Calculated properties

When trigonal Al3B3N5P [P3m1] (at p = 2 GPa) is calculated with PBE+D3(BJ), the volume is 9 A^3/atom.
We ran MS2 on trigonal NbAlN2 [P3m1] (in the NbVN2 lattice) and found that its average DOS within approximately ±0.2 eV of the Fermi level is 0.514 states/eV per atom and its ⟨v_F⟩ is 2.929 10⁵ m/s.
We ran MACE-MPA-0 (machine-learned potential) on tetragonal PbAl2HfO6 [P4/mmm] and found that its compression modulus is 170 GPa.
We ran DFT (r2SCAN) on orthorhombic tridymite (SiO2) [C2221] (-2% uniaxial strain along [001]) and found that its theoretical VBM–CBM gap is 6.2 eV. As measured, unstrained SiO2 (phase not stated) has a band gap of 9.0 eV (300 K).
We ran DFT (PBE) on rock salt niobium(IV) carbide [Fm-3m] and found that its elastic constant C44 is 165.7 GPa. Measurements on NbC (Fm-3m) find a C44 of 150 GPa (rock salt, single crystal).
We ran DFT (PBEsol) on rhombohedral scandium aluminate [R32] (R3 configuration, 29% heteroatomic pairs) and found that its mass per unit volume is 3.955 g/cm^3, its average distance from each atom to its closest neighbor is 1.936 Å, its unit cell dimension a is 5.046 Å and its unit cell dimension c is 27.40 Å. When ScAlO3 (perovskite, Pnma) is measured, the density is 4.28 g/cm³.
When monoclinic Cd6S2SeTe3 [Cm] is calculated with DFT-LDA, the electron effective mass m* is 0.06 m0.
When cubic chromium metal [Im-3m] is calculated with DFT (PBE), the average DOS within approximately ±0.2 eV of the Fermi level is 0.700 states/eV per atom, the ⟨v_F⟩ is 5.234 10⁵ m/s, the VRH shear modulus G is 127.8 GPa, the Young's modulus (Voigt–Reuss–Hill average) is 329.2 GPa, the elastic constant C11 is 496.6 GPa and the elastic constant C12 is 141.0 GPa. In the lab, it shows a shear modulus of 115.3 GPa (bcc), a Young's modulus of 279 GPa (293 K), a C11 of 339.8 GPa (bcc, 298 K) and a C12 of 67.8 GPa (single crystal, 300 K).
When 2H-copper scandium oxide is calculated with hybrid DFT (HSE06), the theoretical VBM–CBM gap is 3.7 eV. As measured, CuScO2 (phase not stated) has an optical gap of 3.3 eV.
When trigonal GeTi3O8 [P312] (uniaxial strain ∥ [0001]: -1.5%) is calculated with rigid-ion Morse (force field) (remark: doubtful), the E_strain is 1.770 meV/atom and the σ_uniaxial (tensile > 0) is -1.680 GPa.
When hexagonal WMoRu6 [P-6m2] (+2% isotropic strain within the (0001) plane) is calculated with DFT (PBEsol), the volume is 14 A^3/atom.
When orthorhombic barium titanium oxide [Amm2] is calculated with HSEsol, the theoretical VBM–CBM gap is 3.5 eV. As measured, BaTiO3 (P4mm) has a band gap of 3.1 eV (undoped, approximate).
When thortveitite-type magnesium pyroarsenate [C2/m] (+3% isotropic strain within the (010) plane) is calculated with DFT (r2SCAN) (remark: without LO-TO splitting), the highest Γ-point phonon frequency is 959 cm-1. Experimentally, unstrained Mg2As2O7 (C2/m) has a highest zone-centre phonon of 1006 cm⁻¹ (powder, highest infrared absorption maximum).
When hexagonal-diamond Ge [P63/mmc] (-2.4% biaxial strain in the (10-10) plane, other dimensions held) is calculated with MACE-MPA-0+D3(BJ) (machine-learned potential) (remark: without LO-TO splitting), the highest Γ-point phonon frequency is 307 cm-1. As measured, unstrained Ge (4-layer polytype, P63/mmc) has a highest zone-centre phonon of 299 cm⁻¹ (powder, Raman).
We ran DFT (PBEsol) on orthorhombic tantalum(V) oxide [Pmmn] (in the V2O5 lattice) and found that its theoretical VBM–CBM gap is 2.6 eV. Measurements on unstrained Ta2O5 (phase not stated) find a band gap of 4.0 eV.
When rhombohedral Ge2SiC2 [R3m] is calculated with DFT (PBEsol), the formation enthalpy is 0.7 eV/atom.
When trigonal GeSi3C4 [P3m1] (uniaxial strain ∥ [0001]: -0.75%) is calculated with WC, the direction-averaged hole mass m_h (harmonic mean) is 0.642 m0.
When In3Al2As5 [Cm] (+0.75% biaxial strain in the (001) plane) is calculated with SevenNet-0 (machine-learned potential), the E_strain is 0.747 meV/atom and the mean in-plane normal stress in the tension-positive convention is 0.588 GPa.
We ran DFT (PBEsol) on Pd6AlBi [P4/mmm] (-1.5% uniaxial strain along [001]) and found that its volume is 15 A^3/atom.
When Ho3GdIr14C6 [P6/mmm] is calculated with PBE+U, the formation enthalpy is 0.0 eV/atom.
We ran DFT (PBEsol) on hexagonal KBeSb [P6_3mc] (remark: without LO-TO splitting) and found that its highest Γ-point phonon frequency is 498 cm-1.
When La [Im-3m] is calculated with CHGNet 0.3.0 (machine-learned potential) (remark: doubtful: the cell is unstable against strain in DFT), the compression modulus is 17 GPa. When La (P63/mmc) is measured, the bulk modulus is 24.3 GPa (300 K).
When CoNi2Sn6 [P-3m1] is calculated with SevenNet-0 (machine-learned potential), the formation enthalpy is -0.2 eV/atom.
When a two-dimensional structure of Bi3SbTe6 is calculated with DFT (PBE), the formation enthalpy is -0.2 eV/atom.